Simulation summary

Ni2PtFeSi5 (Imm2) by PBEsol => E_f -0.41 eV atom⁻¹
Mg2RhAu3Zn10 (Cm) by PET-OMat-S (machine-learned potential) => E_f -0.23 eV atom⁻¹
BiTe (Fm-3m) by rSCAN => E_f -0.05 eV atom⁻¹; vs expt.: BiTe (P-3m1): formation enthalpy = -34 kJ/mol, or -0.1762 eV/atom (298 K, EMF of concentration cells)
In2CdS4 (R-3m) by rev-vdW-DF2 => E_f -0.64 eV atom⁻¹
Al2Ge2O7 (C2/c) by MACE-MPA-0 (machine-learned potential) => E_f -2.43 eV atom⁻¹
C6H12As2O8 (P-1) by LDA (remark: doubtful: it includes the strain energy of another functional's geometry) => E_f -0.73 eV atom⁻¹
In5N4P (R3m) by PET-MAD-S 1.6 (machine-learned potential) => E_f -0.06 eV atom⁻¹
TiNb2Ta2N5 (P-6m2) by PBEsol => E_f -1.42 eV atom⁻¹
Y2MnZrS6 (R3) by LDA (remark: doubtful: it includes the strain energy of another functional's geometry) => E_f -1.78 eV atom⁻¹
stannite Cu2ZnGeSe4 (I-42m) by SOGGA => E_f -0.31 eV atom⁻¹
AlCu2Ti (P4/mmm) by HSE06 => E_f -0.21 eV atom⁻¹
Cr2Ru (P-3m1) by RPA@PBEsol (remark: doubtful: it includes the strain energy of another functional's geometry) => E_f 0.09 eV atom⁻¹
Ni2CoLa6Ba3 (P-31m) by MACE-MPA-0 (machine-learned potential) => E_f -0.11 eV atom⁻¹
Ni5Mo3 (Pmm2) by PET-OMat-S (machine-learned potential) => E_f 0.04 eV atom⁻¹
Ga2Mg3O6 (R3m) by PBEsol => E_f -2.30 eV atom⁻¹
Co7Mn (Fm-3m) by r²SCAN (remark: doubtful: it includes the strain energy of another functional's geometry) => E_f -0.01 eV atom⁻¹
Zn2Li2Sr3Sb4 (P-3m1) by PBEsol => E_f -0.73 eV atom⁻¹
LaPb (Pm-3m) by RPA@r²SCAN => E_f -0.51 eV atom⁻¹
TaKO2 (R3m) by LDA => E_f -2.46 eV atom⁻¹
Sn2NbS6 (R-3) by r²SCAN+rVV10+SOC (remark: doubtful: it includes the strain energy of another functional's geometry) => E_f -0.75 eV atom⁻¹
VCo4Si5 (P3m1) by HSE06 => E_f -0.15 eV atom⁻¹
HgSrAs (P-6m2) by RPA@r²SCAN => E_f -0.60 eV atom⁻¹
AgIn2Bi (R3m) by HSE06 (remark: doubtful: it includes the strain energy of another functional's geometry) => E_f 0.05 eV atom⁻¹
ordered ZrNb2MoSi1.5Ge0.5 (C2) by PET-OMAD-S (machine-learned potential) => E_f -0.55 eV atom⁻¹
AlMg2 (Cmcm) by LDA (remark: doubtful: it includes the strain energy of another functional's geometry) => E_f 0.02 eV atom⁻¹
C18F12 (C2/c) by LDA (remark: doubtful: it includes the strain energy of another functional's geometry) => E_f -0.72 eV atom⁻¹
CaLaFe4Si4 (P4/mmm) by AM05 (remark: doubtful: it includes the strain energy of another functional's geometry) => E_f -0.59 eV atom⁻¹
WIr2Ga (P4/mmm) by RPA@r²SCAN => E_f -0.40 eV atom⁻¹
Sm2YMn4Sn4 (Immm) by PET-OMat-S (machine-learned potential) => E_f -0.33 eV atom⁻¹
GaRh2Mn (Fm-3m) by HSE06 (remark: doubtful: it includes the strain energy of another functional's geometry) => E_f -0.85 eV atom⁻¹
Ni2Au3Ba (P6/mmm) by HSE06 => E_f -0.23 eV atom⁻¹
ScSi2 (C2/m) by HSE06 (remark: doubtful: it includes the strain energy of another functional's geometry) => E_f -0.27 eV atom⁻¹